First-principles data

Formula	Space group	Case	Functional	Result	measured
Ge3 Si1 Sn2	P3m1, #156	antimony on the tin site (next to 4 Ge), sublattice concentration 1/8	DFT-PBE	lattice parameter a 4.260 Å; c 10.49 Å; avg. dopant–NN distance (4 neighbors) 2.699 Å; ΔV/V (per-atom volumes) 1.035 %	-
ordered Ta0.2Nb0.8Ru	C2/m, #12	-	DFT-r2SCAN	lattice parameter a 14.36 Å; b lattice parameter 4.372 Å; c 5.406 Å; density 11.15 g/cm³; average nearest-neighbour interatomic distance 2.643 Å; conventional unit cell angle β 111.7 °	-
SnSi4C2Ge3	Cm	P substituting for Ge (site 3 of 3), 1 in 9	DFT-r2SCAN	lattice parameter a 12.14 Å; b lattice parameter 3.682 Å; c 8.933 Å; avg. dopant–NN distance (4 neighbors) 2.339 Å; ΔV/V (per-atom volumes) -0.980 %	-
B1 Cs1 Se3	P2_1/c, #14	-	DFT-PBEsol	lattice parameter a 7.496 Å; b lattice parameter 12.65 Å; c 6.156 Å; density 4.502 g/cm³; average nearest-neighbour interatomic distance 2.356 Å; conventional unit cell angle β 105.8 °	a = 7.57, b = 12.791, c = 6.171 Å (X-ray diffraction, on the paper's own axes)